{"formula": "TiAl3", "sg": "I4/mmm", "xc": "PBEsol on rescaled r²SCAN geometries", "ΔHf [eV per atom]": -0.4, "lab value": "TiAl3 (DO22, I4/mmm): formation enthalpy = -146.4 kJ/mol (298 K)"}
{"formula": "Co3B", "sg": "Pnma", "xc": "RPBE//rev-vdW-DF2", "remark": "not checked against measurements", "ΔHf [eV per atom]": -0.2}
{"formula": "zinc oxide ZnO", "xc": "RPBE//rev-vdW-DF2", "remark": "not checked against measurements; has imaginary modes", "ΔHf [eV per atom]": -1.3, "lab value": "formation enthalpy = -348.28 kJ/mol (zincite, 298 K)"}
{"formula": "Ru2Al3", "sg": "I4/mmm", "xc": "RPBE//rev-vdW-DF2", "ΔHf [eV per atom]": -0.7}
{"formula": "Ti3P-type Ta3Si", "xc": "r²SCAN+rVV10//rev-vdW-DF2", "ΔHf [eV per atom]": -0.5, "lab value": "formation enthalpy = -154 kJ/mol (298 K)"}
{"formula": "RhZn intermetallic", "sg": "No. 221", "xc": "r²SCAN+rVV10//rev-vdW-DF2", "remark": "not checked against measurements", "ΔHf [eV per atom]": -0.4}
{"formula": "TiP2", "sg": "Pnma", "xc": "RPBE//rev-vdW-DF2", "remark": "not checked against measurements", "ΔHf (from solid Ti and black phosphorus) [eV per atom]": -0.8}
{"formula": "hafnium nitride HfN", "sg": "No. 225", "xc": "DFT-r2SCAN", "ΔHf [eV per atom]": -1.9, "lab value": "formation enthalpy = -88.24 kcal/mol (cubic)"}
{"formula": "tungsten chloride WCl3", "sg": "No. 148", "xc": "optB88-vdW//rev-vdW-DF2", "remark": "not checked against measurements; has imaginary modes; open d shells are described poorly without a U", "ΔHf [eV per atom]": -1.0}
{"formula": "B13C2", "sg": "No. 166", "xc": "r²SCAN+rVV10//rev-vdW-DF2", "remark": "not checked against measurements", "ΔHf [eV per atom]": -0.1}
{"formula": "nickel fluoride NiF3", "sg": "No. 148", "xc": "optB88-vdW//rev-vdW-DF2", "remark": "not checked against measurements; open d shells are described poorly without a U", "ΔHf [eV per atom]": -1.8}
{"formula": "Co2Zn11 intermetallic", "sg": "No. 217", "xc": "r²SCAN+rVV10//rev-vdW-DF2", "remark": "not checked against measurements", "ΔHf [eV per atom]": -0.1}
{"formula": "Pd5Al", "sg": "Pnma", "xc": "rev-vdW-DF2", "remark": "counts from a falsely ferromagnetic state of an element", "ΔHf [eV per atom]": -0.5}
{"formula": "fluorite-type PtAl2", "sg": "No. 225", "xc": "optB88-vdW//rev-vdW-DF2", "ΔHf [eV per atom]": -1.0, "lab value": "formation enthalpy = -252 kJ/mol, or -0.8706 eV/atom (quoted from the de Boer and Pretorius compilations)"}
{"formula": "niobium boride Nb2B3", "sg": "No. 63", "xc": "optB88-vdW//rev-vdW-DF2", "remark": "not checked against measurements", "ΔHf [eV per atom]": -0.7}
{"formula": "Zr2Al3 intermetallic", "sg": "No. 43", "xc": "rev-vdW-DF2", "ΔHf [eV per atom]": -0.5, "lab value": "formation enthalpy = -298 kJ/mol, or -0.6177 eV/atom (orthorhombic Al3Zr2 type (oF40), 298 K, solution calorimetry in liquid Al)"}
{"formula": "3C-SiC", "sg": "F-43m", "xc": "r²SCAN+rVV10//rev-vdW-DF2", "remark": "not checked against measurements", "ΔHf [eV per atom]": -0.3, "lab value": "formation enthalpy = -62.7 kJ/mol (3C, 298 K)"}
{"formula": "Ni2Al3 intermetallic", "sg": "No. 164", "xc": "RPBE on rescaled r²SCAN geometries", "ΔHf [eV per atom]": -0.6, "lab value": "formation enthalpy = -67.5 kcal/mol (298 K)"}
{"formula": "bixbyite Sc2O3", "xc": "RPBE//rev-vdW-DF2", "remark": "not checked against measurements", "ΔHf [eV per atom]": -3.4, "lab value": "formation enthalpy = -1905 kJ/mol"}
{"formula": "WOF3", "sg": "No. 19", "xc": "RPBE//rev-vdW-DF2", "remark": "not checked against measurements; open d shells are described poorly without a U", "ΔHf (from solid W and O₂ gas and F₂ gas) [eV per atom]": -2.3}
{"formula": "OsAl intermetallic", "sg": "No. 221", "xc": "r²SCAN+rVV10 on rescaled r²SCAN geometries", "ΔHf [eV per atom]": -0.5, "lab value": "formation enthalpy = -77 kJ/mol (powder, direct synthesis calorimetry)"}
{"formula": "tetragonal ZrAl3", "xc": "rev-vdW-DF2", "ΔHf [eV per atom]": -0.5, "lab value": "formation enthalpy = -206.4 kJ/mol (D023 tetragonal (tI16), 298 K, solution calorimetry in liquid Al)"}
{"formula": "TiZn16 intermetallic", "sg": "No. 63", "xc": "RPBE//rev-vdW-DF2", "remark": "not checked against measurements", "ΔHf [eV per atom]": 0.0}
{"formula": "orthorhombic Ru2Si3", "xc": "RPBE//rev-vdW-DF2", "ΔHf [eV per atom]": -0.6}
{"formula": "hafnium iodide HfI4", "sg": "No. 15", "xc": "RPBE//rev-vdW-DF2", "remark": "not checked against measurements; has imaginary modes", "ΔHf (from solid Hf and I₂ gas) [eV per atom]": -0.9}
{"formula": "tantalum boride Ta3B2", "sg": "No. 127", "xc": "rev-vdW-DF2", "remark": "not checked against measurements", "ΔHf [eV per atom]": -0.7}
{"formula": "scandium fluoride ScF3", "sg": "No. 167", "xc": "rev-vdW-DF2", "remark": "not checked against measurements; has imaginary modes", "ΔHf [eV per atom]": -4.1, "lab value": "ScF3 (Pm-3m): formation enthalpy = -1612 kJ/mol"}
{"formula": "PdO2", "sg": "P42/mnm", "xc": "r²SCAN+rVV10//rev-vdW-DF2", "remark": "not checked against measurements; counts from a falsely ferromagnetic state of an element; has imaginary modes; open d shells are described poorly without a U", "ΔHf [eV per atom]": -0.5}
{"formula": "MoO2Br2", "sg": "No. 9", "xc": "r²SCAN+rVV10//rev-vdW-DF2", "remark": "not checked against measurements; has imaginary modes", "ΔHf (from solid Mo and O₂ gas and Br₂ gas) [eV per atom]": -1.5}
{"formula": "CuAl2 intermetallic", "sg": "No. 140", "xc": "RPBE on r²SCAN geometries", "ΔHf [eV per atom]": -0.1, "lab value": "formation enthalpy = -9.75 kcal/mol (298 K)"}
{"formula": "zinc blende CoN", "xc": "r²SCAN+rVV10//rev-vdW-DF2", "remark": "not checked against measurements; has imaginary modes", "ΔHf [eV per atom]": 0.1}
{"formula": "gamma-brass Rh2Zn11", "xc": "rev-vdW-DF2", "remark": "not checked against measurements", "ΔHf [eV per atom]": -0.2}